Computed values

Within r2SCAN meta-GGA, Pd4Cu3Ga in I4/mmm is found to have an a-axis length of 4.242 Å and a lattice constant c of 11.92 Å.
The point defect Fe$_{Sn}$ in tetragonal distrontium stannate (Sr$_2$SnO$_4$) in P4$_2$/ncm, #138 (1 out of 4) was studied in r2SCAN meta-GGA, where its a-axis length equals 5.713 Å, its lattice constant c equals 12.43 Å, its average nearest-neighbor distance at the 6-coordinate dopant site equals 1.950 Å and its ΔV/V (per-atom volumes) equals -2.605 %.
Within r2SCAN meta-GGA, BaSrTl2I6 in R3 is found to have an a-axis length of 8.750 Å, a lattice constant c of 22.75 Å, a crystallographic density D$_x$ of 4.608 g/cm³, a mean nearest-neighbour distance of 3.356 Å and a mean interatomic distance between thallium and its 6 nearest neighbouring atoms of 3.535 Å.
La8As3PSe4 in R-3m was studied in r2SCAN meta-GGA, where its a-axis length equals 8.670 Å and its lattice constant c equals 21.34 Å.
triclinic Y$_6$Ge$_2$Se$_3$S in P$\bar{1}$, #2 was studied in r2SCAN meta-GGA, where its a-axis length equals 4.085 Å, its unit-cell edge length b equals 8.199 Å and its lattice constant c equals 9.159 Å.
Within r2SCAN meta-GGA, monoclinic Ag$_6$Ca$_5$Sr in P2/m, #10 is found to have an a-axis length of 5.286 Å, a unit-cell edge length b of 7.385 Å and a lattice constant c of 8.345 Å.
Within r2SCAN meta-GGA, monoclinic Ni$_3$BaP$_2$ in C2/m, #12 is found to have an a-axis length of 14.40 Å, a unit-cell edge length b of 3.744 Å, a lattice constant c of 7.940 Å, a crystallographic density D$_x$ of 6.306 g/cm³, a mean nearest-neighbour distance of 2.367 Å and a lattice angle β of the conventional cell of 112.5 deg.
Experimentally, Ti4P3 (I-43d) has a = 7.425 Å (cubic). cubic Ti$_4$P$_3$ in I$\bar{4}$3d, #220 was studied in r2SCAN meta-GGA, where its a-axis length equals 7.411 Å.
Within r2SCAN meta-GGA, alpha-CuI$_2$O$_6$ is found to have an a-axis length of 5.598 Å, a unit-cell edge length b of 5.124 Å and a lattice constant c of 9.277 Å.
Within DFT (PBEsol), La5Rh2Au in Fmmm is found to have an a-axis length of 11.02 Å, a unit-cell edge length b of 11.07 Å and a lattice constant c of 13.83 Å.
In experiments on VIr (Cmmm), a = 5.791, b = 6.756, c = 2.796 Å (diffraction, on the paper's own axes). Within r2SCAN meta-GGA, alpha-VIr in Cmmm is found to have an a-axis length of 5.744 Å, a unit-cell edge length b of 6.726 Å, a lattice constant c of 2.810 Å, a crystallographic density D$_x$ of 14.88 g/cm³, a mean nearest-neighbour distance of 2.485 Å and a mean interatomic distance between vanadium and its 11 nearest neighbouring atoms of 2.645 Å.
TiNi6Ge6 in P6/mmm was studied in DFT (PBEsol), where its a-axis length equals 5.000 Å, its lattice constant c equals 7.688 Å, its crystallographic density D$_x$ equals 8.337 g/cm³, its mean nearest-neighbour distance equals 2.434 Å and its smallest interatomic separation equals 2.397 Å.
Y substituting for Sc in ScInGe2O7 in C2 (1 in 4) was studied in r2SCAN meta-GGA, where its a-axis length equals 6.699 Å, its unit-cell edge length b equals 8.772 Å, its lattice constant c equals 4.913 Å, its average nearest-neighbor distance at the 6-coordinate dopant site equals 2.302 Å and its ΔV/V (per-atom volumes) equals 0.899 %.
Within DFT (PBEsol), the point defect Nb$_{Ti}$ in cubic CoIrTiSc in F$\bar{4}$3m, #216 (1 out of 8) is found to have an a-axis length of 6.179 Å, an average nearest-neighbor distance at the 8-coordinate dopant site of 2.684 Å and a ΔV/V (per-atom volumes) of 0.631 %.
Within r2SCAN meta-GGA, orthorhombic dimagnesium titanate (Mg$_2$TiO$_4$) in Pbam, #55 is found to have an a-axis length of 5.089 Å, a unit-cell edge length b of 9.532 Å and a lattice constant c of 2.941 Å.
cubic CuSrGe in P2$_1$3, #198 was studied in DFT (PBEsol), where its a-axis length equals 6.473 Å, its crystallographic density D$_x$ equals 5.480 g/cm³, its mean nearest-neighbour distance equals 2.636 Å and its smallest interatomic separation equals 2.351 Å.
The point defect Cr$_{Ni}$ in wolframite-type nickel(II) molybdate in P2/c, #13 (1 out of 4) was studied in r2SCAN meta-GGA (remark: not the ground state), where its a-axis length equals 4.561 Å, its unit-cell edge length b equals 5.629 Å, its lattice constant c equals 4.883 Å, its average nearest-neighbor distance at the 6-coordinate dopant site equals 1.981 Å and its ΔV/V (per-atom volumes) equals -0.364 %.
tetragonal SnIn$_2$MgAs$_4$ in I$\bar{4}$2m, #121 was studied in r2SCAN meta-GGA, where its a-axis length equals 6.099 Å and its lattice constant c equals 12.07 Å.
Within DFT (PBEsol), monoclinic KBr$_2$ in C2/m, #12 is found to have an a-axis length of 8.746 Å, a unit-cell edge length b of 4.886 Å, a lattice constant c of 11.97 Å, a crystallographic density D$_x$ of 2.733 g/cm³, a mean nearest-neighbour distance of 2.898 Å and a lattice angle β of the conventional cell of 109.1 deg.
Within r2SCAN meta-GGA, tetragonal InCaN in P4/nmm, #129 is found to have an a-axis length of 3.657 Å, a lattice constant c of 8.222 Å, a crystallographic density D$_x$ of 5.102 g/cm³, a mean nearest-neighbour distance of 2.171 Å and a mean interatomic distance between calcium and its 5 nearest neighbouring atoms of 2.548 Å.
The point defect Pt$_{Ru}$ in tetragonal CoIr$_2$Ru in I$\bar{4}$m2, #119 (20% Pt doping) was studied in r2SCAN meta-GGA, where its a-axis length equals 3.738 Å, its lattice constant c equals 7.538 Å, its average nearest-neighbor distance at the 12-coordinate dopant site equals 2.679 Å and its ΔV/V (per-atom volumes) equals 0.664 %.
The point defect P$_{Si}$ in monoclinic MgNa$_4$Si$_2$Se$_6$ in C2, #5 (1 out of 4) was studied in r2SCAN meta-GGA, where its a-axis length equals 7.573 Å, its unit-cell edge length b equals 12.00 Å, its lattice constant c equals 7.065 Å, its average nearest-neighbor distance at the 4-coordinate dopant site equals 2.364 Å and its ΔV/V (per-atom volumes) equals 0.093 %.
Within r2SCAN meta-GGA, Pt4Pd3Sb in C2/m is found to have an a-axis length of 5.664 Å, a unit-cell edge length b of 5.664 Å and a lattice constant c of 8.328 Å.
monoclinic Pd$_5$Ba$_2$B$_4$ in C2/m, #12 was studied in r2SCAN meta-GGA, where its a-axis length equals 10.35 Å, its unit-cell edge length b equals 5.627 Å and its lattice constant c equals 7.576 Å.
The point defect N$_{S}$ (site 1 of 4) in hexagonal SnMo$_2$WS$_8$ in P$\bar{6}$m2, #187 (1 out of 24) was studied in r2SCAN+D3(BJ), where its a-axis length equals 3.261 Å, its lattice constant c equals 24.52 Å, its average nearest-neighbor distance at the 3-coordinate dopant site equals 2.022 Å and its ΔV/V (per-atom volumes) equals -0.841 %.
Within r2SCAN meta-GGA, the point defect Al$_{Sn}$ in cubic SnNbTi$_2$ in Fm$\bar{3}$m, #225 (1 out of 8) is found to have an a-axis length of 6.559 Å, an average nearest-neighbor distance at the 8-coordinate dopant site of 2.787 Å and a ΔV/V (per-atom volumes) of -0.711 %.
The point defect Mo$_{Zr}$ (site 3 of 3) in monoclinic Zr$_5$C$_3$N$_2$ in C2/m, #12 (1 out of 15) was studied in r2SCAN meta-GGA, where its a-axis length equals 5.690 Å, its unit-cell edge length b equals 3.285 Å, its lattice constant c equals 13.53 Å, its average nearest-neighbor distance at the 6-coordinate dopant site equals 2.301 Å and its ΔV/V (per-atom volumes) equals -1.292 %.
tetragonal Pd$_6$PtRh in P4/mmm, #123 was studied in r2SCAN meta-GGA, where its a-axis length equals 3.894 Å and its lattice constant c equals 7.801 Å.
The point defect Ni$_{Pt}$ (site 5 of 5) in tetragonal Pt$_{14}$RhCr in P4/mmm, #123 (1 out of 28) was studied in DFT (PBEsol) (remark: doubtful), where its a-axis length equals 5.489 Å, its lattice constant c equals 7.775 Å, its average nearest-neighbor distance at the 12-coordinate dopant site equals 2.709 Å and its ΔV/V (per-atom volumes) equals -0.852 %.
Within HSE06 hybrid DFT, monoclinic SnPb$_4$Se$_4$Te in Cm, #8 is found to have an a-axis length of 7.602 Å, a unit-cell edge length b of 4.389 Å, a lattice constant c of 18.11 Å, a crystallographic density D$_x$ of 7.724 g/cm³, a mean nearest-neighbour distance of 3.078 Å and a lattice angle β of the conventional cell of 98.05 deg.
Within HSE06 hybrid DFT, the point defect Li$_{Na}$ in orthorhombic Sn$_2$ZnNa$_2$S$_6$ in Fdd2, #43 (1 out of 8) is found to have an a-axis length of 13.00 Å, a unit-cell edge length b of 23.93 Å, a lattice constant c of 7.316 Å, an average nearest-neighbor distance at the 4-coordinate dopant site of 2.670 Å and a ΔV/V (per-atom volumes) of -1.136 %.
Within DFT (PBEsol), the point defect Ru$_{Co}$ in orthorhombic SnCo$_2$La$_5$ in Fmmm, #69 (1 out of 8) is found to have an a-axis length of 11.04 Å, a unit-cell edge length b of 11.09 Å, a lattice constant c of 13.80 Å, an average nearest-neighbor distance at the 9-coordinate dopant site of 2.989 Å and a ΔV/V (per-atom volumes) of 0.569 %.